DFT results

Formula  Space group  Case  Functional  V/N [Å³/atom]  experiment
NiCoFe  Pmm2  1 + 1 superlattice  PET-OMat-S (machine-learned potential)  11.1  -
Ta2Ti2CN  Cmmm  1 + 1 superlattice  DFT-PBE  13.3  -
Hf2ZrCN2  P3m1  -  PET-OMat-S (machine-learned potential)  12.2  -
SrBaHf2O6  P4/mmm  -  MACE-MPA-0 (machine-learned potential)  14.5  -
AlInSb2  R3m  -  PET-OMat-S (machine-learned potential)  33.2  -
copper (Cu)  -  -  MEAM (force field)  11.8  volume = 11.81 Å³/atom (diffraction)
Sc2In2AlGaN6  Pmm2  2 + 2 superlattice  PET-MAD-S 1.6+D3(BJ) (machine-learned potential)  10.8  -
ZnMgSrN2  P2/m  1 + 1 superlattice  DFT-PBE  14.2  -
metallic silver (Ag)  -  -  PET-OMAD-S (machine-learned potential)  16.6  volume = 17.06 Å³/atom (diffraction)
InTlK2O2Se2  Pmm2  2 + 2 superlattice  SevenNet-0 (machine-learned potential)  27.7  -
GaAlSb2  P3m1  2 + 2 superlattice  MACE-MPA-0 (machine-learned potential)  29.8  -
Pb4S2SeTe  Pm  -  PET-OMat-S (machine-learned potential)  31.2  -
TaLiS3  R3c  -  PET-OMat-S (machine-learned potential)  19.5  -
PtTiSiGe  Pm  1 + 1 superlattice  LAK  16.4  -
MgZnCd2O4  P-4m2  2 + 2 superlattice  WC  14.0  -
Ga4Sb3P  P-43m  -  DFT (LDA)  25.5  -
HfGeSi4C6  P3m1  2 + 2 superlattice  DFT-PBE  11.7  -
MoWP2SbAs  Cm  1 + 1 superlattice  rSCAN  17.0  -
Nb2Y2N4SeS  P-6m2  1 + 1 superlattice  DFT-PBEsol  14.9  -
Pd4LaSrGe4  P4/mmm  1 + 1 superlattice  DFT-PBE  20.1  -
SnTiZrHfO8  C222  2 + 2 superlattice  SevenNet-l3i5+D3(BJ) (machine-learned potential)  13.6  -
tantalum(IV) carbide (TaC)  P-62m  -  DFT-PBE  12.2  TaC (Fm-3m): volume = 11.04 Å³/atom (diffraction)
palladium (Pd)  -  -  DFT (LDA)  14.2  volume = 14.75 Å³/atom (diffraction)
CdPbSeTe  R3m  -  PET-OMAD-S (machine-learned potential)  27.5  -